DFT results

formula, symmetry, system, functional, remark, result, measured
TaMoCN, P6̄m2, "(112̄0) slab, 9.0 Å slab", PBEsol, -, electronic DOS in a window of about ±0.2 eV centered on the Fermi energy 0.514 states/eV per atom, -
In₂GaTe₃, Immm, -, r²SCAN, -, electronic DOS in a window of about ±0.2 eV centered on the Fermi energy 0.414 states/eV per atom, -
IrCoNiSi₆, I4mm, "(100) slab, 5.7 Å slab", PBE, -, electronic DOS in a window of about ±0.2 eV centered on the Fermi energy 0.377 states/eV per atom, -
Nb4C3, R-3m, "(11-20) surface, 7.8 Å film", PBE, -, electronic DOS in a window of about ±0.2 eV centered on the Fermi energy 0.604 states/eV per atom, -
IrRh₂Al₃, C2/m, "(001) slab, 19.0 Å slab", PBEsol, -, electronic DOS in a window of about ±0.2 eV centered on the Fermi energy 0.261 states/eV per atom, -
VTaC₂, R3̄m, "(101̄0) slab, 3.6 Å slab", LDA, -, electronic DOS in a window of about ±0.2 eV centered on the Fermi energy 0.608 states/eV per atom, -
ScNbS₄, P2/m, "two-dimensional crystal, 2-layer", PBE, -, electronic DOS in a window of about ±0.2 eV centered on the Fermi energy 0.107 states/eV per atom, -
W₃Mo₂, Fmmm, "(010) slab, 6.7 Å slab", PBEsol, -, electronic DOS in a window of about ±0.2 eV centered on the Fermi energy 0.876 states/eV per atom, -
HfTe₂, P3̄m1, "two-dimensional crystal, 4-layer", LDA (VWN), -, electronic DOS in a window of about ±0.2 eV centered on the Fermi energy 0.297 states/eV per atom, -
CoAl₂, P2/m, "(001) slab, 6.3 Å slab", LDA, -, electronic DOS in a window of about ±0.2 eV centered on the Fermi energy 0.625 states/eV per atom, -
TiIrO₄, Cmmm, "(100) slab, 6.4 Å slab", PBEsol, -, electronic DOS in a window of about ±0.2 eV centered on the Fermi energy 0.495 states/eV per atom, -
C49 HfSi₂, Cmcm, -, PBE, -, electronic DOS in a window of about ±0.2 eV centered on the Fermi energy 0.250 states/eV per atom, -
WMoSi4, C2/m, "(100) surface, 15.6 Å film", PBE, -, electronic DOS in a window of about ±0.2 eV centered on the Fermi energy 0.277 states/eV per atom, -
NiCu, P-6m2, -, PBEsol, -, electronic DOS in a window of about ±0.2 eV centered on the Fermi energy 0.886 states/eV per atom; ⟨vF⟩ 3.232 10⁵ m/s; spin polarization near the Fermi level -24.70 %; maximum local spin moment 0.189 μ_B, -
Ni₂InSb, Pmn2₁, "(100) slab, 5.7 Å slab", PBE, -, electronic DOS in a window of about ±0.2 eV centered on the Fermi energy 0.675 states/eV per atom, -
Li₂AgCd, -, "(110) surface slab, slab thickness of about 9 Å", PBE, -, electronic DOS in a window of about ±0.2 eV centered on the Fermi energy 0.535 states/eV per atom, -
CoNiCu, I4mm, "(110) surface, 8.8 Å film", PBEsol, -, electronic DOS in a window of about ±0.2 eV centered on the Fermi energy 1.075 states/eV per atom; spin polarization near the Fermi level -67.11 %; maximum local spin moment 1.907 μ_B, -
MnPSe3, C2/m, -, LDA, -, electronic DOS in a window of about ±0.2 eV centered on the Fermi energy 0.364 states/eV per atom; spin polarization near the Fermi level 44.29 %; maximum local spin moment 4.425 μ_B, "MnPSe3 (R-3): ordered moment = 3.6 μB (for Mn, 1.5 K, neutron powder diffraction)"
Ru₃RhCo₂Al₆, P2/m, "(100) slab, 12.4 Å slab", PBE, -, electronic DOS in a window of about ±0.2 eV centered on the Fermi energy 0.708 states/eV per atom, -
AlSb, Cmcm, "(110) surface, 8.4 Å film", PBEsol, -, electronic DOS in a window of about ±0.2 eV centered on the Fermi energy 0.378 states/eV per atom, -
NiAs-type NiTe, -, -, revPBE, -, electronic DOS in a window of about ±0.2 eV centered on the Fermi energy 0.613 states/eV per atom, -
Mg₃Au, P6₃/mmc, "(0001) slab, 4.3 Å slab", AM05, doubtful, electronic DOS in a window of about ±0.2 eV centered on the Fermi energy 0.359 states/eV per atom, -
Sr₂CuO₃, Immm, -, PBEsol+D3(BJ), -, electronic DOS in a window of about ±0.2 eV centered on the Fermi energy 0.117 states/eV per atom, -
2H-VS₂, -, "two-dimensional crystal, 3-layer", PBE+D3(BJ), -, electronic DOS in a window of about ±0.2 eV centered on the Fermi energy 0.370 states/eV per atom; spin polarization near the Fermi level -26.83 %; maximum local spin moment 0.785 μ_B, -
CoFe, Pm-3m, -, r²SCAN, -, electronic DOS in a window of about ±0.2 eV centered on the Fermi energy 0.377 states/eV per atom; ⟨vF⟩ 5.629 10⁵ m/s; spin polarization near the Fermi level -28.18 %; maximum local spin moment 3.048 μ_B, "ordered moment = 3.05 μB (ordered CsCl type, for Fe, approximate)"
1T-TiSe₂, P3̄m1, -, rSCAN, -, electronic DOS in a window of about ±0.2 eV centered on the Fermi energy 0.247 states/eV per atom; ⟨vF⟩ 3.970 10⁵ m/s, -
1T-Nb₂CS₂, P3̄m1, -, LDA, -, electronic DOS in a window of about ±0.2 eV centered on the Fermi energy 0.257 states/eV per atom, -
HfVN2, P-6m2, "(11-20) surface, 4.4 Å film", r²SCAN, -, electronic DOS in a window of about ±0.2 eV centered on the Fermi energy 0.797 states/eV per atom, -
AgCuO₂, C2/m, "(010) slab, 5.7 Å slab", LDA, -, electronic DOS in a window of about ±0.2 eV centered on the Fermi energy 0.676 states/eV per atom, -
Ge₂P₂Te, P3̄m1, -, LDA, -, electronic DOS in a window of about ±0.2 eV centered on the Fermi energy 0.417 states/eV per atom, -
fluorite-type Al₂Cu, -, "(110) slab, 8.1 Å slab", rev-vdW-DF2, -, electronic DOS in a window of about ±0.2 eV centered on the Fermi energy 0.482 states/eV per atom, -
FePtNi, P3m1, "(112̄0) slab, 6.7 Å slab", LDA, -, electronic DOS in a window of about ±0.2 eV centered on the Fermi energy 1.055 states/eV per atom; spin polarization near the Fermi level -48.95 %; maximum local spin moment 3.102 μ_B, -